DFT results

At the SG4 level, ordered Al2.5Ga0.5P0.5Sb1.5Bi (Cm) shows an average volume per atom of 28.1 Å³ per atom. At the r2SCAN meta-GGA level, Hf2CrSi2 (C2/m) (magnetic moments reversed on every other (010) plane) shows an average volume per atom of 16.3 Å³ per atom. According to DFT (PBEsol), zinc-blende cadmium selenide ((110) plane strained biaxially by +2.4%) has an average volume per atom of 28.7 Å³ per atom. Experimentally, unstrained CdSe (P63mc) has a volume of 28.05 Å³/atom (diffraction). According to r2SCAN meta-GGA, V2MoAl (P42/mmc) (-1.5% axial strain in the [110] direction) has an average volume per atom of 14.2 Å³ per atom. According to MACE-MPA-0 (machine-learned potential), SrPbHf2O6 (Pmma) (Pmma site ordering, fraction of unlike pairs = 67%) has an average volume per atom of 14.1 Å³ per atom. According to optPBE-vdW, W3Ta2NbAl2 (Pm) has an average volume per atom of 16.6 Å³ per atom. At the PET-MAD-S 1.6 (machine-learned potential) level, tetragonal silicon disulfide (I-42d) (at a pressure of 1.5 GPa) shows an average volume per atom of 21.3 Å³ per atom. When SiS2 (I-42d) at ambient pressure is measured, the volume is 21.34 Å³/atom (diffraction). At the DFT (PBEsol) level, ordered K0.5Li0.5Sn2Cl5 (I422) shows an average volume per atom of 25.2 Å³ per atom. According to r2SCAN meta-GGA, ordered Mg0.5Zn0.25Cd0.25O (C2/m) has an average volume per atom of 10.4 Å³ per atom. According to r2SCAN meta-GGA, Sn2Ge2Si3 (R3m) has an average volume per atom of 24.8 Å³ per atom. According to r2SCAN meta-GGA, Hf6MoCo5 (Immm) has an average volume per atom of 16.1 Å³ per atom. According to GFN1-xTB (tight binding), Ti4O5 (I4/m) has an average volume per atom of 9.9 Å³ per atom. At the DFT-LDA level, Nb2Cu (I4/mcm) shows an average volume per atom of 15.3 Å³ per atom. According to DFT (PBEsol), Fe6AlGe (P-6m2) (ferromagnetic) has an average volume per atom of 11.5 Å³ per atom. At the r2SCAN+D3(BJ) level, Nb5Se2 (I4/mmm) shows an average volume per atom of 18.6 Å³ per atom. At the MACE-MPA-0 (machine-learned potential) level, TiV2CrN4 (Cmmm) shows an average volume per atom of 8.7 Å³ per atom. According to DFT (PBEsol), HfAl2Ga6 (P6/mmm) has an average volume per atom of 16.9 Å³ per atom. At the SCAN+rVV10 level, Ta5TiGa2C2 (Amm2) shows an average volume per atom of 14.2 Å³ per atom. At the DFT (PBEsol) level, Sc3Cu2Ag3 (P-62m) shows an average volume per atom of 17.5 Å³ per atom. According to r2SCAN+SOC, Sc2SnSb (Cmcm) has an average volume per atom of 24.6 Å³ per atom. According to DFT (PBEsol), MnRhPt6 (I4/mmm) has an average volume per atom of 14.6 Å³ per atom. According to DFT (PBEsol), Sn2Ge2SeTe3 (Cm) has an average volume per atom of 27.6 Å³ per atom. According to MACE-MPA-0 (machine-learned potential), ordered Ba0.25Sr0.75TiO3 (Amm2) has an average volume per atom of 12.6 Å³ per atom. According to DFT (PBEsol), RbNbO3 (rubidium niobate) (P4mm) has an average volume per atom of 16.0 Å³ per atom. As measured, RbNbO3 (P-1) has a volume of 17.27 Å³/atom (diffraction).